Calculations on ordered InSb₀.₅As₀.₅ [P4̄m2] with DFT-LDA yield a cell volume per atom of 30.8 Å³ per atom.
With GGA-PBEsol, we obtain for Ti3Nb [I4/mmm] a cell volume per atom of 16.8 Å³ per atom.
Calculations on ilmenite-type NiTiO₃ with GGA-PBEsol yield a cell volume per atom of 9.8 Å³ per atom. When it is measured, the volume is 10.11 Å³/atom (diffraction).
Calculations on Cs₃Sn₂PbBr₉ [P3̄m1] with GGA-PBEsol yield a cell volume per atom of 38.9 Å³ per atom.
With SevenNet-0 (machine-learned potential), we obtain for BaGa₅ [P6/mmm] a cell volume per atom of 23.3 Å³ per atom.
Calculations on GeSi3 [C2/m] with GGA-PBE yield a cell volume per atom of 21.3 Å³ per atom.
With SevenNet-l3i5 (machine-learned potential), we obtain for CaIrS₂O [Cmcm] a cell volume per atom of 16.9 Å³ per atom.
Calculations on Ta3Nb [Fm-3m] with GGA-PBE yield a cell volume per atom of 18.2 Å³ per atom.
With SevenNet-0 (machine-learned potential), we obtain for β-cristobalite SiO₂ [I4̄2d] a cell volume per atom of 15.7 Å³ per atom. In the lab, SiO2 (P3121) shows a volume of 12.56 Å³/atom (diffraction).
Calculations on GeSi₂ [P3m1] with PET-OMat-S (machine-learned potential) yield a cell volume per atom of 21.4 Å³ per atom.
With WC, we obtain for Ga4Sb3As [P-43m] a cell volume per atom of 27.2 Å³ per atom.
Calculations on MgSn₂PbO₄ [I4mm] with PBE+D3(BJ) yield a cell volume per atom of 18.1 Å³ per atom.
Calculations on BaFeCoAs₂ [I4̄m2] with GGA-PBE yield a cell volume per atom of 19.9 Å³ per atom.
Calculations on SnSb₂Se₂Te₂ [R3m] with DFT-LDA yield a cell volume per atom of 28.3 Å³ per atom.
Calculations on AgAl [R3̄m] with PW91 yield a cell volume per atom of 17.1 Å³ per atom. As measured, it has a volume of 17.18 Å³/atom (diffraction).
Calculations on LaAsO₄ [I4₁/amd] with MACE-MPA-0 (machine-learned potential) yield a cell volume per atom of 15.4 Å³ per atom.